half-Heusler zirconium nickel tin, -1% isotropic strain within the (001) plane
functional: DFT (LDA)
theoretical band gap E$_{g}$: 0.6 eV
expt.: unstrained ZrNiSn (half-Heusler, F-43m): band gap = 0.45 eV (single crystal, optical reflectivity with Kramers-Kronig analysis)

TiMo$_{2}$CrB$_{4}$ (space group Amm2), -2% isotropic strain within the (100) plane
functional: DFT-PBE
electronic density of states near the Fermi level (within about 0.2 eV): 0.546 states/eV per atom
strain energy E$_{s}$: 15.53 meV atom⁻¹
avg. in-plane stress (+ = tension): -12.96 GPa

V$_{3}$NiC$_{3}$ (space group Cmcm)
functional: DFT-PBE
theoretical E$_{g}$ sampled on the k-grid (possibly larger than the full-zone gap, set to 0 when less than 0.1 eV): 0.00 eV

K2SnCl6 (space group P21/c)
functional: DFT-PBEsol
theoretical band gap E$_{g}$: 2.8 eV

Mn$_{2}$Ni$_{4}$PbGa (space group R$\bar{3}$m)
functional: DFT-PBEsol
atomic volume: 13 Å3/atom

Sr$_{3}$HfTi$_{2}$O$_{9}$ (space group P4/mmm), uniaxial [001] strain of -2.4%
functional: SevenNet-0 (machine-learned potential)
atomic volume: 13 Å3/atom

HgCdSe$_{2}$ (space group P3m1), pressure: 1 GPa
functional: rev-vdW-DF2
lowest zone-centre optic mode frequency (negative when imaginary): 21.52 cm^-1

PtNiAl$_{3}$ (space group P3m1)
functional: TPSS
atomic volume: 15 Å3/atom

Mg2Zn3O5 (space group Imm2), +1% biaxial strain in the (001) plane
functional: DFT (r2SCAN)
distance from magnesium to the furthest atom in its first coordination sphere: 1.974 Å
ε$_{⊥}$ (normal to the (001) plane): -1.550 %

cesium silver bismuth chloride (space group Fm$\bar{3}$m), pressure: 4 GPa
functional: PET-OMAD-S (machine-learned potential)
atomic volume: 27 Å3/atom
expt.: Cs2AgBiCl6 (Fm-3m) at ambient pressure: volume = 31.43 Å³/atom (293 K, diffraction)

CaPb$_{3}$I$_{8}$, 2D form
functional: HSE06@PBE
E$_{vac}$ − E$_{VBM}$: 7.0 eV

W$_{2}$MoC$_{3}$ (space group P$\bar{6}$m2), uniaxial [11$\bar{2}$0] strain of +2%
functional: DFT (r2SCAN)
electronic density of states near the Fermi level (within about 0.2 eV): 0.167 states/eV per atom
strain energy E$_{s}$: 7.647 meV atom⁻¹
uniaxial tensile stress (negative in compression): 11.58 GPa